Computed values

[PBEsol] InAl₂Cu₄BS₈ in C2, biaxially strained by -1% in the (001) plane: volume = 17.4 Å³/atom
[PBEsol] Zn₃AuPdNi in I4/mmm: volume = 13.5 Å³/atom
[PET-OMat-S (machine-learned potential)] Al₃Co₄Ti in I4/mmm: volume = 12.0 Å³/atom
[SevenNet-l3i5 (machine-learned potential)] Sr₃WO₆ (tristrontium tungstate) in C2/m, biaxially strained by -1% in the (010) plane: volume = 15.3 Å³/atom
[r2SCAN+rVV10] Ba₂SBr₂ in R3̄m: volume = 37.5 Å³/atom
[PBEsol] InY₃N₂ in P6₃/mmc, pressure: 4 GPa: volume = 17.8 Å³/atom
[r2SCAN] InAu₅F₈ in C2/m: volume = 18.3 Å³/atom
[MACE-MPA-0 (machine-learned potential)] MgPbIn₂Cl₆ in R3̄: volume = 30.3 Å³/atom
[HSE06] Au₅Ru in C2/m: volume = 16.8 Å³/atom
[r2SCAN] CdMnGe₂As₄ in I4̄: volume = 24.5 Å³/atom
[mBEEF] InAu₃Mg₄ in R3̄m: volume = 18.1 Å³/atom
[HSEsol+SOC] Cd₂Au₃PdCa₂ in P3m1: volume = 21.0 Å³/atom
[r2SCAN] Sn₄Pd₃ in R3̄m: volume = 21.2 Å³/atom
[SCAN+rVV10] GeSb4Se7 in P-3m1: volume = 26.3 Å³/atom
[r2SCAN] AlFeRu₂ in Fm3̄m, biaxially strained by -1.6% in the (110) plane (remark: not the ground state): volume = 12.8 Å³/atom
[PBEsol] rutile magnesium fluoride in P4₂/mnm, biaxially strained by +1% in the (110) plane: volume = 11.2 Å³/atom [measured: unstrained MgF2 (P42/mnm): volume = 10.87 Å³/atom (diffraction)]
[r2SCAN] InMgF₅ in C2/c: volume = 13.0 Å³/atom
[PBEsol] HgIn2PbI3Cl in P1, Cm order with 37% unlike pairs: volume = 34.8 Å³/atom
[PET-MAD-S 1.6+D3(BJ) (machine-learned potential)] ZrK₃NaSe₂S₂ in Cmm2: volume = 51.8 Å³/atom
[HSE06] NaLiRaSnSe4 in I-4: volume = 29.4 Å³/atom
[r2SCAN+SOC] Sn₂ZnCa₂ in C2/m: volume = 26.4 Å³/atom
[r2SCAN] Hg₃TeSe₂ in Cmc2₁, uniaxial strain ε = -2% along [001]: volume = 31.3 Å³/atom
[HSE06] In₂Ir₂La in I4/mmm: volume = 22.1 Å³/atom
[r2SCAN] MoW₄Nb in C2/m: volume = 16.1 Å³/atom